Calculated properties

Crystal	Symmetry	Case	Method	Remark	Total magnetic moment per atom [μ_B/atom]	expt.
VInAsF6	P3	-	N12-SX	-	0.33	-
Ba2MnO2Cl2	I4/mmm	on the lattice of Sr2MnO2Cl2	HSE	-	0.71	-
CoRhFeGa	Pmmm	-	HSE	-	1.28	-
CoCuAl2	P4/mmm	on the lattice of TiCuAl2	HSE	-	0.30	-
VSTe	P3m1	-	rVV10+SOC	-	0.38	-
CoPt2Ni	P-1	-	DFT-LDA	-	0.77	-
RuCoAl	Cmcm	-0.8% biaxial strain in the (001) plane	HSE	-	0.95	-
L12 TiCo3	Pm-3m	+1.5% biaxial strain in the (001) plane	WC	-	0.68	-
Rh3Au	Pm-3m	-	r²SCAN	doubtful: two programs disagree under PBEsol	0.58	-
TiRhNi2	I4/mmm	on the lattice of TiRhCu2	PBEsol+SOC	-	0.23	-
KNdTe2	R-3m	-	HSE	-	0.75	-
Cs2MoOBr5	I4mm	+3% biaxial strain in the (001) plane, other dimensions held	r²SCAN	-	0.11	-
Mg2VO3	Immm	-	WC	-	0.00	-
LaCo3Pd2	Cmmm	-	HISS	-	0.97	-
MnGaGe	P4/nmm	-1.2% biaxial strain in the (100) plane	MS-PBEl	-	0.76	unstrained MnGaGe (P4/nmm): net moment 0.553 μB/atom (at 4.2 K, from the saturation magnetisation)
Ni5Ag3	Cmmm	-	PBEsol+SOC	-	0.27	-
NaBaAgVSe4	I-4	-	PBEsol+SOC	-	0.13	-
C15 LaCo2	Fd-3m	-	optPBE-vdW	-	0.35	-
alpha-O	C2/m	-	HSE06+D3	-	1.00	-
Mn3AuN	P-4m2	-	HSE12s	-	0.00	-
Mg2EuAs2	P-3m1	-1.5% biaxial strain in the (0001) plane, other dimensions held	HSE	-	1.40	-
W3Fe5	P4/mmm	-	r2SCAN+rVV10	-	1.30	-
TiCuAg	I4mm	-	HSE12s	-	0.32	-
Ti2CuPd5	I4/mmm	-	GGA-PBEsol	-	0.11	-
ZrTaFe2	P4/mmm	-	HSE	-	0.78	-
MnS2	R-3m	-	optB88-vdW	-	0.99	-
D03 Fe3Ge	-	-	HSE	doubtful: the run may have ended in a false, metastable or unconverged electronic or spin state	2.13	saturation moment per atom 1.323 μB (saturation magnetisation)
MnReRh4Al6	I4/mmm	-	GGA-PBEsol	-	0.24	-
CsCl-type ScCo	-	-	GGA-PBEsol	-	0.00	-
CoPt3	Pm-3m	-	r2SCAN+SOC	-	0.80	saturation moment per atom 0.61 μB
CoPt5Fe2	I4/mmm	-	GGA-PBEsol	-	1.22	-
CrNb2CN2	Immm	+1.5% biaxial strain in the (010) plane	r²SCAN	-	0.00	-